DFT results

| crystal | space group | theory | remark | result | experimental value |
|---|---|---|---|---|---|
| YScInN₃ | P3m1 | r2SCAN+D3(BJ) | - | shear modulus (Hill average) 114.3 GPa; Young's modulus (Hill average) 285.9 GPa; elastic constant C11 369.2 GPa; elastic constant C12 113.7 GPa; elastic constant C13 97.39 GPa | - |
| Ba₂SrTi₃O₉ | Cm | MACE-MPA-0+D3(BJ) (machine-learned potential) | - | shear modulus (Hill average) 68.12 GPa; Young's modulus (Hill average) 173.3 GPa; Poisson's ratio (Hill average) 0.272; longitudinal speed of sound in a polycrystal 6.212 km/s; transverse speed of sound in a polycrystal 3.475 km/s; elastic Debye temperature 492.9 K | - |
| Be3ZnO3S | Pm | AM05 | doubtful | shear modulus (Hill average) 66.67 GPa; Young's modulus (Hill average) 171.9 GPa | - |
| Al₂AsBi | P-4m2 | SevenNet-0+D3(BJ) (machine-learned potential) | - | shear modulus (Hill average) 17.16 GPa; Young's modulus (Hill average) 46.90 GPa; elastic constant C11 84.39 GPa; elastic constant C12 42.24 GPa; elastic constant C13 50.42 GPa; elastic constant C33 71.44 GPa | - |
| ordered PbS₀.₂₅Se₀.₇₅ | Pmm2 | LDA | doubtful | shear modulus (Hill average) 33.16 GPa; Young's modulus (Hill average) 84.25 GPa; Poisson's ratio (Hill average) 0.270 | - |
| cubic Laves phase SrAl₂ | - | PBE | - | shear modulus (Hill average) 37.49 GPa; Young's modulus (Hill average) 89.22 GPa; elastic constant C11 94.84 GPa; elastic constant C12 24.49 GPa; elastic constant C44 39.12 GPa; Poisson's ratio (Hill average) 0.190 | - |
| NiAs-type molybdenum mononitride | P6₃/mmc | PET-MAD-S 1.6 (machine-learned potential) | - | shear modulus (Hill average) 130.1 GPa; Young's modulus (Hill average) 341.2 GPa; elastic constant C11 462.9 GPa; elastic constant C12 217.8 GPa; elastic constant C13 208.9 GPa; elastic constant C33 520.2 GPa | MoN (P63mc): shear modulus = 190 GPa (ultrasonic sound velocities) |
| Sc₂PbSnO₆ | R-3 | PBE | - | shear modulus (Hill average) 56.50 GPa; Young's modulus (Hill average) 146.9 GPa; elastic constant C11 227.0 GPa; elastic constant C12 100.8 GPa; elastic constant C13 62.82 GPa | - |
| MnFe₂Co₉ | P4/mmm | MACE-MPA-0 (machine-learned potential) | - | shear modulus (Hill average) 58.84 GPa; Young's modulus (Hill average) 155.5 GPa; elastic constant C11 178.6 GPa; elastic constant C12 125.4 GPa; elastic constant C13 131.9 GPa; elastic constant C33 170.1 GPa | - |
| Pb₂ZrSnO₆ | P4/mmm | PBE | - | shear modulus (Hill average) 77.96 GPa; Young's modulus (Hill average) 199.9 GPa; elastic constant C11 256.5 GPa; elastic constant C12 116.2 GPa; elastic constant C13 90.01 GPa | - |
| YIn₃N₄ | Pm-3m | r2SCAN | - | shear modulus (Hill average) 108.9 GPa; Young's modulus (Hill average) 270.5 GPa; elastic constant C11 293.1 GPa; elastic constant C12 116.0 GPa; elastic constant C44 125.0 GPa | - |
| NiCuAl₂ | P3m1 | SevenNet-0 (machine-learned potential) | - | shear modulus (Hill average) 36.42 GPa; Young's modulus (Hill average) 100.6 GPa; elastic constant C11 186.2 GPa; elastic constant C12 121.0 GPa; elastic constant C13 104.1 GPa; elastic constant C33 233.7 GPa | - |
| PbSrF₄ | R-3m | PET-MAD-S 1.6 (machine-learned potential) | - | shear modulus (Hill average) 29.92 GPa; Young's modulus (Hill average) 79.13 GPa; elastic constant C11 115.1 GPa; elastic constant C12 54.07 GPa; elastic constant C13 54.75 GPa; elastic constant C33 111.5 GPa | - |
| Ga7P6As | R3m | PET-MAD-S 1.6 (machine-learned potential) | - | shear modulus (Hill average) 48.15 GPa; Young's modulus (Hill average) 119.2 GPa; elastic constant C11 148.8 GPa; elastic constant C12 44.16 GPa; elastic constant C13 34.13 GPa; elastic constant C33 159.3 GPa | - |
| Hf₅SiN₈ | R-3m | MACE-MPA-0+D3(BJ) (machine-learned potential) | - | shear modulus (Hill average) 89.84 GPa; Young's modulus (Hill average) 236.9 GPa; elastic constant C11 366.8 GPa; elastic constant C12 180.4 GPa; elastic constant C13 131.0 GPa; elastic constant C33 344.1 GPa | - |
| Ca₂FeO₂Cl₂ | I4/mmm | MACE-MPA-0 (machine-learned potential) | - | shear modulus (Hill average) 28.15 GPa; Young's modulus (Hill average) 75.35 GPa; elastic constant C11 128.8 GPa; elastic constant C12 83.39 GPa; elastic constant C13 47.29 GPa; elastic constant C33 102.4 GPa | - |